First-principles data

crystal; space group; functional; bulk modulus [GPa]; lab value
LaAlS3; Pnma; r2SCAN meta-GGA; 86; -
ZnBe4Te5; P3m1, trigonal; r2SCAN meta-GGA; 57; -
ThNi2Si2; I4/mmm; GGA-PBEsol; 165; -
Sc2VC2; P-3m1, trigonal; r2SCAN meta-GGA; 125; -
VO; C2/m; r2SCAN+U; 184; -
Ga4SnO8; C2/m, monoclinic; r2SCAN meta-GGA; 165; -
Th4C3As; R-3m; GGA-PBEsol; 128; -
Li3TaMo2Os2Ir4; P-3m1, trigonal; r2SCAN+rVV10; 260; -
Cu4ZnFeGe2S8; Amm2; r2SCAN meta-GGA; 83; -
MgAl3NOF12; Pmm2; r2SCAN+rVV10; 107; -
O3-LiCrO2; -; r2SCAN+U; 139; bulk modulus 161 GPa
CrNbO4; I4_1md, tetragonal; r2SCAN+U; 223; CrNbO4 (alloy, P42/mnm): bulk modulus 180 GPa
ZnCo3Te4; P-43m, cubic; r2SCAN meta-GGA; 49; -
GaGeSbO6; P4_2nm, tetragonal; r2SCAN meta-GGA; 228; -
LiVSe2; P6_3/mmc, hexagonal; r2SCAN meta-GGA; 51; -
KAu8Ga14; I4mm, tetragonal; r2SCAN+rVV10; 86; -
K5AlO4; Pca2_1, orthorhombic; r2SCAN meta-GGA; 37; -
HfTaP2; P6_3/mmc, hexagonal; r2SCAN meta-GGA; 171; -
Na4WO5; P-1, triclinic; r2SCAN meta-GGA; 55; -
Li2BiInS4; P2/c, monoclinic; r2SCAN meta-GGA; 52; -
AcPb3; R-3m, rhombohedral; r2SCAN meta-GGA; 46; -
CrTiTaO6; P4_2nm, tetragonal; r2SCAN+U; 235; -
SrBi4Ta2O11Te; Pmc2_1, orthorhombic; r2SCAN meta-GGA; 74; -
CsCu3S2; P-3m1; r2SCAN meta-GGA; 19; -
BaPdF6; R-3m, rhombohedral; r2SCAN meta-GGA; 57; -
CsCu3Se3; Pm-3n, cubic; r2SCAN meta-GGA; 59; -
ordered Hf0.5Zr0.5Cl4; Cc, monoclinic; r2SCAN+rVV10; 17; -
Sr3Mg2CdZn3Sb6; Pnma; r2SCAN meta-GGA; 44; -
Mg10Ni9O21; P-3c1, trigonal; r2SCAN+U; 170; -
CsTlCu2O2; Pmmn, orthorhombic; r2SCAN+U; 23; -
Sr2SiO4; Pna2_1, orthorhombic; r2SCAN meta-GGA; 88; -
CaV2O6; C2/c, monoclinic; r2SCAN+U; 38; CaV2O6 (C2/m): bulk modulus 49.1 GPa (powder, high-pressure synchrotron X-ray diffraction)